First-principles data

CsCl-type indium arsenide / GGA-PBE / formation energy from the elements: 0.2 eV per atom; vs measured: InAs (F-43m): formation enthalpy = -58.6 kJ/mol, or -0.304 eV/atom (298 K)
Li4Lu3YO8 (P-4m2) / r²SCAN / ρ_calc: 6.64 g cm⁻³ / energy above the convex hull of competing phases: 13 meV per atom / cohesive energy (E_coh): 6.05 eV per atom
Cd1 Cl4 Mn1 (Fdd2, orthorhombic) / r2SCAN+U+rVV10 / volume per atom: 23 A^3/atom
Ga2 Rh1 Zn1 (P4_2nm, tetragonal), spin polarization neglected / r²SCAN / volume per atom: 17 A^3/atom
Ba1 Mg4 Sb2 Sn1 (R-3m, rhombohedral) / vdW-DF-cx / formation energy from the elements: -0.6 eV per atom
Au1 I3 Rb1 (I4/mmm, tetragonal) / r2SCAN+rVV10 / volume per atom: 40 A^3/atom; vs measured: Au1 I3 Rb1 (C2/m): volume = 40.85 Å³/atom (295 K, diffraction)
Cs1 Hg2 I5 (R32, rhombohedral) / r2SCAN+rVV10 / calculated band gap: 1.5 eV
WCoSi (P4122) / r²SCAN / compression modulus: 292 GPa
NaCu3S2 (P-42m) / GGA-PBEsol / volume per atom: 20 A^3/atom
La1 Na1 Sr2 Te4 (P4/nmm, tetragonal) / r²SCAN / magnetic moment per atom: 0.0 Bohr magnetons per atom
Cl1 Hg2 (I4/mmm, tetragonal) / r2SCAN+D3 / formation energy from the elements: -0.5 eV per atom
F6 Lu1 Na1 Rb2 (C2/m, monoclinic) / r²SCAN / formation energy from the elements: -3.6 eV per atom
Cu1 Sn1 Th1 (P6_3/mmc, hexagonal) / r²SCAN / volume per atom: 24 A^3/atom
La1 Nb1 O1 Si1 (P4/nmm, tetragonal) / r²SCAN / calculated band gap: 0.0 eV
sodium gallium hydride (NaGaH4) (C222_1, orthorhombic) / r²SCAN / volume per atom: 13 A^3/atom; vs measured: NaGaH4 (Cmcm): volume = 13.32 Å³/atom (diffraction)
Lu3InO (Pm-3m) / GGA-PBE / volume per atom: 20 A^3/atom
Cd2 Mn3 O8 (R-3m, rhombohedral) / r²SCAN (remark: the magnetic order is undecided) / largest atom-resolved magnetic moment: 2.55 μ_B / volume magnetization μ_0M: 0.00 T / magnetic energy difference ΔE = E_other − E_FM (lowest-energy other order): 0.0 meV per magnetic atom
Co1 Ge1 P1 (F-43m, cubic) / r²SCAN / volume per atom: 14 A^3/atom
Ru2 Sb1 Ta1 (I4/mmm, tetragonal) / r²SCAN / magnetic moment per atom: 0.0 Bohr magnetons per atom
potassium hexaiodotellurate (K2TeI6) (R-3, rhombohedral) / HSE / calculated smallest direct gap: 2.38 eV
calcium superoxide (Ca(O2)2) (C2/m, monoclinic) / r²SCAN (remark: the magnetic order is undecided) / largest atom-resolved magnetic moment: 0.34 μ_B / volume magnetization μ_0M: 0.36 T / magnitude of the spin polarisation of the Fermi-level density of states: 100 % / magnetic energy difference ΔE = E_other − E_FM (lowest-energy other order): 1 meV per magnetic atom
Au1 Cu1 Li2 O4 (Cmme, orthorhombic) / r²SCAN / calculated smallest direct gap: 1.05 eV
stannite-type copper cobalt tin sulfide / GGA-PBE / formation energy from the elements: -0.3 eV per atom
Li4 S4 Ti1 (I-42m, tetragonal) / GLLB-SC / calculated minimum direct gap minus fundamental gap from GLLB-SC: 0.36 eV
As5 Ba2 La1 Ta1 (P2_1/m, monoclinic) / r²SCAN / magnetic moment per atom: 0.0 Bohr magnetons per atom
Sc4Zr3S12 (P2/m) / r²SCAN / formation energy from the elements: -2.0 eV per atom
As2 La2 Pt1 (P6_3/mmc, hexagonal) / r²SCAN / ρ_calc: 8.13 g cm⁻³ / energy above the convex hull of competing phases: 7 meV per atom / cohesive energy (E_coh): 5.47 eV per atom / N(E_F): 0.13 per eV per atom
Cs1 F4 Rh1 (C2/c, monoclinic) / HSE / calculated band gap: 2.7 eV
BaAu2Ge2 (I4/mmm) / GGA-PBE / ρ_calc: 9.57 g cm⁻³ / energy above the convex hull of competing phases: 8 meV per atom / cohesive energy (E_coh): 3.60 eV per atom / N(E_F): 0.38 per eV per atom
F5 Fe1 Ni2 O1 (Pca2_1, orthorhombic) / r2SCAN+U / volume per atom: 11 A^3/atom
As1 Rb1 Sr1 (P4/nmm, tetragonal) / HSE / calculated band gap: 1.5 eV
Cl1 Li3 Nb2 S4 (R-3m, rhombohedral) / r²SCAN / formation energy from the elements: -1.6 eV per atom